Calculated properties

compound  symmetry  system  functional  result  observed
BC<sub>9</sub>V<sub>10</sub>  P3m1, trigonal  -  DFT (PBE)  unit-cell edge length a 3.436 angstrom; c 20.38 angstrom  -
Co<sub>2</sub>AlSi<sub>2</sub> (cobalt aluminum silicide)  P-3m1, trigonal  -  DFT (PBE)  unit-cell edge length a 3.930 angstrom; c 4.626 angstrom; theoretical density 5.396 g cm⁻³; mean nearest-neighbor separation 2.290 angstrom; minimum first-shell coordination distance d<sub>min</sub> of Al 2.390 angstrom; longest center-to-vertex distance in the Al coordination polyhedron 2.390 angstrom  -
silicon carbide (SiC)  P-6m2, hexagonal  +2% uniaxial strain along [1-100]  r2SCAN+rVV10  unit-cell edge length a 3.121 angstrom; c 6.815 angstrom; theoretical density 2.348 g cm⁻³; mean nearest-neighbor separation 1.786 angstrom; minimum first-shell coordination distance d<sub>min</sub> of C 1.786 angstrom; longest center-to-vertex distance in the C coordination polyhedron 1.799 angstrom  unstrained SiC (6H, P63mc): density 3210 kg/m³ (300 K)
intermetallic TaRuCoAl  P4mm, tetragonal  +1.5% biaxial strain in the (001) plane  DFT (PBEsol)  unit-cell edge length a 3.113 angstrom; c 5.738 angstrom; theoretical density 10.99 g cm⁻³; mean nearest-neighbor separation 2.607 angstrom; minimum first-shell coordination distance d<sub>min</sub> of Co 2.595 angstrom; longest center-to-vertex distance in the Co coordination polyhedron 3.113 angstrom  -
PbAl<sub>2</sub>HfO<sub>6</sub> (lead aluminum hafnium oxide)  I-42m, tetragonal  at 20 GPa  DFT (PBEsol)  unit-cell edge length a 5.047 angstrom; c 7.460 angstrom; theoretical density 9.361 g cm⁻³; mean nearest-neighbor separation 1.947 angstrom; minimum first-shell coordination distance d<sub>min</sub> of O 1.862 angstrom; longest center-to-vertex distance in the O coordination polyhedron 2.084 angstrom  -
intermetallic NaFe<sub>6</sub>Ag<sub>4</sub>  Fddd, orthorhombic  -  DFT (PBE)  unit-cell edge length a 7.668 angstrom; cell length b 9.839 angstrom; c 20.15 angstrom  -
Ge<sub>4</sub>SiSn  Imm2, orthorhombic  +2% biaxial strain in the (001) plane  DFT (PBEsol)  unit-cell edge length a 4.170 angstrom; cell length b 4.186 angstrom; c 17.04 angstrom; theoretical density 4.882 g cm⁻³; mean nearest-neighbor separation 2.501 angstrom; minimum first-shell coordination distance d<sub>min</sub> of Si 2.466 angstrom  -
In2TaVO8  Amm2  -1.2% uniaxial strain along [010]  DFT (PBEsol)  unit-cell edge length a 6.688 angstrom; cell length b 5.831 angstrom; c 8.724 angstrom; theoretical density 5.755 g cm⁻³; mean nearest-neighbor separation 1.831 angstrom; minimum first-shell coordination distance d<sub>min</sub> of Ta 1.810 angstrom  -
SiGe  P-3m1  -  DFT (PBEsol)  unit-cell edge length a 3.923 angstrom; c 12.86 angstrom; theoretical density 3.904 g cm⁻³; mean nearest-neighbor separation 2.387 angstrom; shortest interatomic distance involving Si 2.341 angstrom  -
intermetallic MgAgHgSn  F-43m, cubic  -  DFT (PBEsol)  unit-cell edge length a 6.964 angstrom; theoretical density 8.881 g cm⁻³; mean nearest-neighbor separation 3.015 angstrom  -
AlAsGa<sub>5</sub>P<sub>5</sub>  Cm, monoclinic  at 1 GPa  DFT (LDA)  unit-cell edge length a 12.90 angstrom; cell length b 3.815 angstrom; c 10.86 angstrom; theoretical density 4.183 g cm⁻³; mean nearest-neighbor separation 2.289 angstrom; minimum first-shell coordination distance d<sub>min</sub> of As 2.314 angstrom  -
BaCaHfO<sub>6</sub>Zr  Pmmm, orthorhombic  -  DFT (PBEsol)  unit-cell edge length a 4.123 angstrom; cell length b 5.837 angstrom; c 5.842 angstrom; theoretical density 6.415 g cm⁻³; mean nearest-neighbor separation 2.227 angstrom  -
L12 Fe<sub>3</sub>Pt  -  -  DFT (PBE)  unit-cell edge length a 3.732 angstrom; theoretical density 11.58 g cm⁻³; mean nearest-neighbor separation 2.639 angstrom; minimum first-shell coordination distance d<sub>min</sub> of Fe 2.639 angstrom; longest center-to-vertex distance in the Fe coordination polyhedron 2.639 angstrom  a = 3.727 Å
SrPbHfTiO6  Pmm2  -1.2% uniaxial strain along [100]  DFT (PBEsol)  unit-cell edge length a 5.551 angstrom; cell length b 5.658 angstrom; c 4.165 angstrom; theoretical density 7.834 g cm⁻³; mean nearest-neighbor separation 2.053 angstrom; minimum first-shell coordination distance d<sub>min</sub> of Sr 2.620 angstrom  -
β-diniobium nitride  -  -  DFT (PBEsol)  unit-cell edge length a 5.263 angstrom; c 4.950 angstrom; theoretical density 8.383 g cm⁻³; mean nearest-neighbor separation 2.146 angstrom; minimum first-shell coordination distance d<sub>min</sub> of N 2.145 angstrom; longest center-to-vertex distance in the N coordination polyhedron 2.149 angstrom  a = 5.267, c = 4.988 Å (β); Nb2N (hexagonal close-packed, P63/mmc): density 8.08 g/cm³ (pycnometry)
CoGePtSi  Pm, monoclinic  +1.5% biaxial strain in the (100) plane  DFT (PBEsol)  unit-cell edge length a 5.260 angstrom; cell length b 3.481 angstrom; c 6.100 angstrom; theoretical density 10.55 g cm⁻³; mean nearest-neighbor separation 2.338 angstrom; minimum first-shell coordination distance d<sub>min</sub> of Si 2.281 angstrom  -
ordered Sn<sub>0.5</sub>Ge<sub>0.5</sub>  P2/c, monoclinic  -  DFT (PBE)  unit-cell edge length a 3.083 angstrom; cell length b 7.958 angstrom; c 4.172 angstrom; theoretical density 6.648 g cm⁻³; mean nearest-neighbor separation 2.781 angstrom; conventional unit cell angle β 111.0 degrees  -
MgAgAs-type LuNiSb  -  +2.4% biaxial strain in the (111) plane  DFT (PBEsol)  unit-cell edge length a 6.251 angstrom; theoretical density 9.676 g cm⁻³; mean nearest-neighbor separation 2.644 angstrom; minimum first-shell coordination distance d<sub>min</sub> of Ni 2.636 angstrom; longest center-to-vertex distance in the Ni coordination polyhedron 2.730 angstrom; strain perpendicular to the (111) plane -1.601 %  unstrained LuNiSb (F-43m): a = 6.226 Å (295 K, powder X-ray diffraction)
Ho2MnRu4Ga9  I4/mmm  -  DFT (PBE)  unit-cell edge length a 6.186 angstrom; c 13.35 angstrom  -
Te2MoO9  P-3m1  at 10 GPa  DFT (PBE)  unit-cell edge length a 5.304 angstrom; c 6.493 angstrom; theoretical density 5.197 g cm⁻³; mean nearest-neighbor separation 1.872 angstrom; minimum first-shell coordination distance d<sub>min</sub> of O 1.871 angstrom; longest center-to-vertex distance in the O coordination polyhedron 1.881 angstrom  -
Ag<sub>12</sub>Sn<sub>3</sub>Sb (silver tin antimonide)  Pmm2, orthorhombic  +1.5% uniaxial strain along [100]  DFT (PBEsol)  unit-cell edge length a 4.824 angstrom; cell length b 5.937 angstrom; c 10.24 angstrom; theoretical density 10.04 g cm⁻³; mean nearest-neighbor separation 2.915 angstrom; minimum first-shell coordination distance d<sub>min</sub> of Sb 2.961 angstrom  -
GeSi2N4  Pm  -1% biaxial strain in the (100) plane  DFT (PBEsol)  unit-cell edge length a 7.787 angstrom; cell length b 2.940 angstrom; c 7.692 angstrom; theoretical density 4.000 g cm⁻³; mean nearest-neighbor separation 1.749 angstrom; minimum first-shell coordination distance d<sub>min</sub> of N 1.716 angstrom  -
tausonite (strontium titanate)  -  -  DFT (PBE)  unit-cell edge length a 3.941 angstrom; theoretical density 4.977 g cm⁻³; mean nearest-neighbor separation 2.134 angstrom; minimum first-shell coordination distance d<sub>min</sub> of O 1.971 angstrom; longest center-to-vertex distance in the O coordination polyhedron 1.971 angstrom  a = 3.897 Å (cubic perovskite), density 5.12 g/cm³ (perovskite, from unit-cell volume)
intermetallic TiGaAl  I4<sub>1</sub>md, tetragonal  +2% uniaxial strain along [001]  DFT (PBEsol)  unit-cell edge length a 3.881 angstrom; c 24.60 angstrom; theoretical density 5.183 g cm⁻³; mean nearest-neighbor separation 2.687 angstrom; minimum first-shell coordination distance d<sub>min</sub> of Ti 2.688 angstrom; longest center-to-vertex distance in the Ti coordination polyhedron 3.059 angstrom  -